Simulation summary

Within DFT-PBE, Ti3ScB4N2 (R-3m) is found to have a calculated density of 4.64 g/cm^3, a formation energy ΔEcp relative to the most competing phases of 26 meV per atom, an energy of cohesion of 6.89 eV per atom and a total DOS at the Fermi energy of 0.18 per eV per atom. Within r²SCANh, PdHo2BaO5 (P4/mbm) is found to have a formation enthalpy of -3.02 eV per atom. Within r²SCAN+D4, C5H6OS2 (P21) is found to have a calculated density of 1.47 g/cm^3 and a formation energy ΔEcp relative to the most competing phases of 206 meV per atom. Within DFT-r2SCAN, GaZr5Sb3 (Cmcm) is found to have a total magnetic moment per atom of 0.00 μ_B/atom. Within DFT-HSE06, Li7Si2O10As (Cm) is found to have a theoretical band gap of 6.66 eV. InCa2 (Pnma) was studied in DFT-r2SCAN, where its modulus of elasticity in shear equals 18 GPa and its Young's modulus equals 45 GPa. CrAlO3 (R32) was studied in r²SCAN+U, where its total magnetic moment per atom equals 0.00 μ_B/atom. V2NbFeO8 (Cmmm) was studied in r²SCAN+U, where its total magnetic moment per atom equals 0.00 μ_B/atom. Within DFT-PBE, Y2Cu5Be12 (R3m) is found to have a modulus of elasticity in shear of 74 GPa and a Young's modulus of 182 GPa. Within r²SCAN+U, LiHgMoF6 (P-31c) is found to have a formation enthalpy of -2.48 eV per atom. Within DFT-r2SCAN, CsSe3Cl (P2) is found to have a total magnetic moment per atom of 0.00 μ_B/atom. TaCoBa2Se6 (P-3m1) was studied in DFT-r2SCAN, where its volume equals 25.7 Å3/atom. In the lab, SnBr2 (Pnma) shows a formation enthalpy of -63.6 kcal/mol (single crystal, 298 K). Within r²SCAN+rVV10, tin(II) bromide (P63/m) is found to have a formation enthalpy of -0.83 eV per atom. Within r²SCANh, Cr2F9 (P1) is found to have a theoretical band gap of 0.55 eV. Experiment gives Mn2TiO4 (spinel, Fd-3m) a saturation moment per atom of 0.0643 μB. Experiment gives Mn2TiO4 (α, P4122) an ordered moment of 4.8 μB (for Mn, Mn II and Mn III sites, neutron diffraction). manganese orthotitanate (Imma) was studied in r²SCAN+U, where its site magnetic moment (max.) equals 4.15 Bohr magnetons, its μ0M equals 0.00 T and its energy of the lowest non-ferromagnetic order relative to the ferromagnetic state equals -43 meV per magnetic atom. Experimentally, HgGa2Te4 (I-4) has a density of 6.481 g/cm³ (tetragonal defect chalcopyrite type, X-ray density). Within r²SCAN+rVV10, defect chalcopyrite HgGa2Te4 (I-4) is found to have a calculated density of 6.34 g/cm^3, a formation energy ΔEcp relative to the most competing phases of -24 meV per atom and an energy of cohesion of 2.75 eV per atom. Within DFT-r2SCAN, W2TeSeS2 (Pmn21) is found to have a calculated density of 8.24 g/cm^3, a formation energy ΔEcp relative to the most competing phases of 47 meV per atom and an energy of cohesion of 5.03 eV per atom. Cu4NiY (P-6m2) was studied in DFT-r2SCAN, where its formation enthalpy equals -0.22 eV per atom. strontium iodide (Pnnm) was studied in vdW-DF3-opt2, where its total magnetic moment per atom equals 0.00 μ_B/atom. Within DFT-HSE06, HeAlF3 (Pm-3m) is found to have a theoretical min. direct gap of 12.07 eV. Within r²SCAN+D4, OH2SeCl4 (P1) is found to have a volume of 21.0 Å3/atom. MgGeO4H2 (Pm) was studied in r²SCAN+rVV10, where its bulk modulus equals 146 GPa. Within DFT-r2SCAN, OsMgSi (Pnma) is found to have a calculated density of 8.69 g/cm^3, a formation energy ΔEcp relative to the most competing phases of -92 meV per atom, an energy of cohesion of 5.21 eV per atom and a total DOS at the Fermi energy of 0.36 per eV per atom. ScInTe3 (Fddd) was studied in r²SCAN+rVV10, where its formation enthalpy equals -0.85 eV per atom. Y2EuS4 (I-42d) was studied in r²SCAN+U, with Eu²⁺ and U = 5 eV, where its position of the lowest unoccupied 4f level (r2SCAN+U) equals 10.6 eV and its highest filled 4f level in r2SCAN+U equals 0.5 eV. Within r²SCAN+U, Mn3F8 (P2) is found to have a formation enthalpy of -2.80 eV per atom. NbCsN2 (I-42d) was studied in DFT-r2SCAN, where its volume equals 21.2 Å3/atom. Within DFT-PBE, lutetium oxyselenide (P-3m1) is found to have a calculated density of 9.25 g/cm^3 and an energy of cohesion of 6.45 eV per atom. Experimentally, BaB2O4 (R3c) has a volume of 13.75 Å³/atom (98 K, diffraction). BBO (Aea2) was studied in DFT-r2SCAN, where its volume equals 14.1 Å3/atom. Within DFT-r2SCAN, Na2Rh3PdB4 (C222) is found to have a formation enthalpy of -0.30 eV per atom. LaB2C2 (P4/mbm) was studied in DFT-r2SCAN, where its modulus of elasticity in shear equals 120 GPa and its Young's modulus equals 292 GPa. ZnSr2O2I2 (I4/mmm) was studied in r²SCAN+rVV10, where its formation enthalpy equals -2.20 eV per atom.